Computed values

At the HSE06 level, Pt5PbP [P4/mmm] shows a calculated band gap of 0.00 eV.

At the HSE06 level, tetragonal Bi1 Co1 Rh2 [I4/mmm, no. 139] (remark: doubtful: it relaxed to a cell whose proportions differ from the given one's by over 8%) shows a calculated band gap of 0.00 eV.

According to TM, tetragonal Al12 Co1 Pt3 [P4/mmm, no. 123] has a calculated band gap of 0.00 eV.

According to HSE06, triclinic Hg2 S6 Sn1 Zn3 [P1, no. 1] has a calculated band gap of 1.41 eV.

According to SCAN+rVV10, monoclinic Cl1 F1 N4 Sr4 [C2, no. 5] (on the lattice of Ba4N4ClF) has a calculated band gap of 0.00 eV.

According to LDA, tetragonal Ge5 Mg2 O8 Zn1 [P4mm, no. 99] has a calculated band gap of 0.00 eV.

At the DD-RSH-CAM level, tetragonal Nb1 O3 Rb1 [P4mm, no. 99] shows a calculated band gap of 4.53 eV.

According to r2SCAN+SOC, A15 Ti3Ir (-1% uniaxial strain along [001]) has a calculated band gap of 0.00 eV. Experimentally, unstrained Ti3Ir (Pm-3n) has a band gap of 0 eV (a metal, no gap).

At the HSE06 level, orthorhombic Fe1 O6 Pb2 Ta1 [Pmm2, no. 25] (-1% uniaxial strain along [001]) (remark: not the ground state) shows a calculated band gap of 2.01 eV.

At the HSE12s level, monoclinic Co3 Fe1 Si2 [C2/m, no. 12] (at 5 GPa) shows a calculated band gap of 0.00 eV.

At the HSE06 level, monoclinic Hg3 Se4 Te2 Zn3 [Cm, no. 8] shows a calculated band gap of 0.79 eV.

At the HSE06 level, monoclinic Al1 K3 P2 [C2/c, no. 15] shows a calculated band gap of 1.79 eV.

According to HSE06, orthorhombic ordered Hf0.75Zr0.25O2 [Pmmm, no. 47] has a calculated band gap of 5.10 eV.

At the PBEsol+U level, beta-Pu2O3 (remark: doubtful) shows a calculated band gap of 0.00 eV.

At the HSE06 level, orthorhombic S1 Te1 Ti1 [Aem2, no. 39] shows a calculated band gap of 0.00 eV.

According to HSE06, rhombohedral As3 Ga6 In1 N4 [R3m, no. 160] has a calculated band gap of 0.00 eV.

According to HSE06, tetragonal Ba4 Ge3 O10 [I4/mmm, no. 139] has a calculated band gap of 1.98 eV.

According to r2SCAN+D3(BJ), orthorhombic C2 N2 O2 Se1 [Pnma, no. 62] (at 1 GPa) has a calculated band gap of 2.11 eV.

According to revM06, tetragonal ordered Mg0.5Cd0.25Zn0.25Se [I-42m, no. 121] has a calculated band gap of 4.15 eV.

According to sX-LDA, In4NPAs2 [P3m1] has a calculated band gap of 0.00 eV.

At the HSE06 level, orthorhombic Al5 Co1 Pt1 Ta1 [Pmm2, no. 25] shows a calculated band gap of 0.00 eV.

According to r2SCAN+D3(BJ), trigonal Al2 Cd2 Se3 Te2 [P-3m1, no. 164] (-1.5% biaxial strain in the (0001) plane) has a calculated band gap of 1.31 eV.

According to PBEsol, tetragonal Au1 Sb1 Sn1 [P4222, no. 93] has a calculated band gap of 0.00 eV.

According to HSE06@PBE, LiNbO3-type LiTaO3 has a calculated band gap of 5.65 eV. In the lab, LiTaO3 (R3c) shows a band gap of 4.7 eV.

According to TM, cubic Au1 Bi1 Sn1 [P-43m, no. 215] (on the lattice of AgSnBi) has a calculated band gap of 0.00 eV.

At the TM level, cubic Bi1 O6 Sc1 Sr2 [Fm-3m, no. 225] shows a calculated band gap of 2.36 eV.

According to PBEsol, monoclinic Ba1 Cu1 Se3 Sn1 [P21/m, no. 11] has a calculated band gap of 0.00 eV.

According to SCAN+rVV10, monoclinic Ca1 O8 P2 Si1 [C2/c, no. 15] (-3.6% uniaxial strain along [001], other dimensions held) has a calculated band gap of 6.55 eV.

At the SOGGA level, Hf2Ti2Ge3 [C2/m] shows a calculated band gap of 0.00 eV.

At the HISS level, CaAlCl5 [C2/c] shows a calculated band gap of 6.20 eV.

According to HSE06, orthorhombic Au5 W1 [Cmmm, no. 65] has a calculated band gap of 0.00 eV.

At the BEEF-vdW level, Al3Ni4 [I4/mmm] shows a calculated band gap of 0.00 eV.